Q: What does DSH give for tetragonal AlKTe2 (space group I-42d)?
A: The calculated smallest direct gap is 3.565 eV.

Task: estimate the vdW-DF-cx result for monoclinic AgKCsSb (space group P21/m).
Answer: calculated smallest direct gap 1.166 eV

Q: What does M08-SO give for InAlS3 (space group R3m)?
A: The calculated smallest direct gap is 5.107 eV.

Q: What does DD-RSH-CAM give for tetragonal Al2ScN3 (space group I-4m2)?
A: The calculated smallest direct gap is 4.291 eV.

Task: estimate the HSE06+D3(BJ) result for BaS2O6 (space group R3) (on the lattice of CaS2O6).
Answer: calculated smallest direct gap 7.594 eV

Task: estimate the HSE06 result for triclinic In2Si2S3O3 (space group P1).
Answer: calculated smallest direct gap 2.860 eV

Task: estimate the TPSS result for PbHfO3 (space group P21/m).
Answer: calculated smallest direct gap 2.896 eV
When PbHfO3 (perovskite, Pbam) is measured, the band gap is 3.4 eV (optical measurement).

Task: estimate the HSE06 result for trigonal AlB2N3 (space group P3m1).
Answer: calculated smallest direct gap 5.728 eV

Q: What does PBEsol+SOC give for trigonal Sn3S2Se4 (space group P-3m1)?
A: The calculated smallest direct gap is 0.968 eV.

Task: estimate the rev-vdW-DF2 result for tetragonal BiBa2K2Sb (space group P-4m2) ((100) biaxial strain, ε = -0.75%).
Answer: calculated smallest direct gap 0.885 eV

Q: What does HSE06 give for tetragonal Al2BP2As (space group I-4m2) ((001) biaxial strain, ε = -1.6%)?
A: The calculated smallest direct gap is 1.625 eV.

Q: What does rev-vdW-DF2 give for rhombohedral SnGe3S2Se2 (space group R3m)?
A: The calculated smallest direct gap is 0.245 eV.

Q: What does B1WC give for tetragonal In2CuAsSe2 (space group I-4m2) ((001) biaxial strain, ε = -3%)?
A: The calculated smallest direct gap is 0.434 eV.

Q: What does PBE0 give for CsKScInCl6 (space group R3)?
A: The calculated smallest direct gap is 4.627 eV.

Task: estimate the HSE06 result for Cs2HgSiSe4 (space group I-4).
Answer: calculated smallest direct gap 2.428 eV

Q: What does r2SCANh give for tetragonal SnSi2 (space group I41/amd) ((001) biaxial strain, ε = -0.75%)?
A: The calculated smallest direct gap is 0.717 eV.

Task: estimate the mBJ result for Hf3GeO8 (space group P-43m).
Answer: calculated smallest direct gap 6.231 eV

Q: What does HISS give for rhombohedral Al2Cd3Te6 (space group R3)?
A: The calculated smallest direct gap is 2.480 eV.

Task: estimate the SOGGA result for tetragonal AlCuSe2 (space group P42/m) ((001) biaxial strain, ε = +1.5%).
Answer: calculated smallest direct gap 2.586 eV
Experiment gives unstrained AlCuSe2 (chalcopyrite, I-42d) a band gap of 2.67 eV.

Task: estimate the LDA result for rhombohedral Zn3CdO4 (space group R3m) (remark: doubtful: the gap is so narrow that the bands may be crossed or inverted).
Answer: calculated smallest direct gap 0.061 eV
Measurements on Zn3CdO4 (alloy, P63mc) find a band gap of 2.46 eV (film, near-band-edge luminescence).

Task: estimate the GW (G0W0 from r2SCAN) result for rhombohedral TlCs3F4 (space group R3m) (biaxially strained by +2% in the (0001) plane, cell otherwise fixed).
Answer: calculated smallest direct gap 7.332 eV

Q: What does HSE06 give for Be3Zn3S2Se4 (space group Cm)?
A: The calculated smallest direct gap is 3.505 eV.

Task: estimate the r2SCAN result for tetragonal SnZnAg2S4 (space group I-42m) ((001) biaxial strain, ε = +0.5%).
Answer: calculated smallest direct gap 0.655 eV

Task: estimate the DD-RSH-CAM result for rhombohedral CdGeO3 (space group R-3) (keeping the ZnGeO3 lattice).
Answer: calculated smallest direct gap 6.143 eV

Q: What does HSE06 give for orthorhombic Al3B2As5 (space group Imm2) ((100) biaxial strain, ε = +1.5%)?
A: The calculated smallest direct gap is 1.481 eV, the energy relative to the unstrained cell is 6.034 meV/atom and the mean in-plane stress, positive in tension is 3.346 GPa.

Q: What does HSE06 give for rhombohedral Al3GaZn2O8 (space group R-3m)?
A: The calculated smallest direct gap is 5.553 eV.

Q: What does HSEsol give for orthorhombic NbScO4 (space group Cmc21) (biaxially strained by +2.4% in the (001) plane, cell otherwise fixed)?
A: The calculated smallest direct gap is 4.351 eV, the energy relative to the unstrained cell is 14.29 meV/atom and the mean in-plane stress, positive in tension is 7.454 GPa.
Experimentally, unstrained NbScO4 (monoclinic wolframite-type, P2/c) has a band gap of 4.8 eV (powder, UV-vis diffuse reflectance).

Q: What does rMGGAC give for monoclinic RuAsSe (space group P21/c)?
A: The calculated smallest direct gap is 1.237 eV.

Q: What does HSE06 give for Bi4O7 (space group P-1)?
A: The calculated smallest direct gap is 2.522 eV.
Experiment gives it a band gap of 1.89 eV (optical gap quoted from earlier work).

Q: What does DD-PBE0 give for triclinic Bi5SbWO12 (space group P1) ((010) biaxial strain, ε = +4.5%)?
A: The calculated smallest direct gap is 3.799 eV.

Task: estimate the HSE06 result for CdZn4Te5 (space group P3m1).
Answer: calculated smallest direct gap 1.800 eV

Task: estimate the HSE06 result for monoclinic AuLaS2 (space group P21/m) (under uniaxial strain of +3.6% in the [100] direction, other dimensions fixed).
Answer: calculated smallest direct gap 2.352 eV